Simulation summary

rutile germanium(IV) oxide, initial structure: rutile by PBEsol → volume 9.4 A^3/atom; vs lab value: volume = 9.21 Å³/atom (diffraction)
zinc-blende ZnTe by PBEsol → volume 27.9 A^3/atom; vs lab value: volume = 28.22 Å³/atom (diffraction)
tetragonal Ga3PAs2 in No. 119 by PBEsol → volume 21.8 A^3/atom
hexagonal HfWN2 in No. 187 by r²SCAN → volume 11.0 A^3/atom
trigonal InAlSb2 in No. 156 by PBE → volume 33.0 A^3/atom
wurtzite boron monophosphide, under biaxial strain of +1.6% in the (11-20) plane by GFN1-xTB (tight binding) → volume 12.3 A^3/atom; vs lab value: unstrained BP (F-43m): volume = 11.68 Å³/atom (diffraction)
MAX-phase Ti2CGe by MACE-MPA-0 (machine-learned potential) → volume 13.4 A^3/atom
B2 nickel monoaluminide in No. 221 by WC → volume 11.9 A^3/atom; vs lab value: volume = 11.96 Å³/atom (diffraction)
B2 YZn in No. 221 by LDA → volume 20.9 A^3/atom; vs lab value: volume = 22.90 Å³/atom (diffraction)
orthorhombic Cd2ZnS3 in No. 44 by PET-OMAD-S (machine-learned potential) → volume 22.7 A^3/atom
alpha-elemental tin in No. 227, under biaxial strain of +1% in the (001) plane by PET-OMAD-S (machine-learned potential) → volume 35.1 A^3/atom; vs lab value: unstrained Sn (Fd-3m): volume = 34.19 Å³/atom (diffraction)
cubic tripotassium antimonide by SCAN → volume 37.2 A^3/atom; vs lab value: volume = 38.29 Å³/atom (diffraction)
HfTaCu2 in P-6m2 by PET-OMAD-S (machine-learned potential) → volume 15.8 A^3/atom
antifluorite dilithium sulfide, at 3 GPa by PET-OMAD-S (machine-learned potential) → volume 14.1 A^3/atom; vs lab value: Li2S (Fm-3m) at ambient pressure: volume = 15.62 Å³/atom (diffraction)
zinc-blende SnGe by LDA → volume 27.2 A^3/atom
Cr3Si-type Nb3Sb by PBEsol → volume 18.0 A^3/atom; vs lab value: volume = 18.19 Å³/atom (diffraction)